Compound	Space group	Case	Method	Remark	Result	observed
ordered In₀.₇₅Ga₀.₂₅As₀.₅Sb₀.₅	Pm	neutral vacant indium site (Va(In)) (site 2 of 3), 32-atom cell, chemical potentials of the pure elements	PBEsol	-	formation energy 1.39 eV	-
rutile VO₂	-	(100) face, film thickness 11.3 Å	LDA	-	DOS near E_F (about ±0.2 eV) 0.548 states/eV per atom; spin polarisation near the Fermi level 54.84 %; max. atomic spin moment m_s 1.155 μ_B	-
alpha-PtO₂	P3̄m1	2D sheet, 1-layer slab	PBE0@PBE	-	calculated VBM–CBM gap 3.99 eV	PtO2 (P-3m1): band gap = 1.3 eV (film, optical)
Mo1 S3 Se1 Ta1	P3m1	-	LDA+SOC	doubtful	DOS near E_F (about ±0.4 eV) 0.342 states/eV per atom	-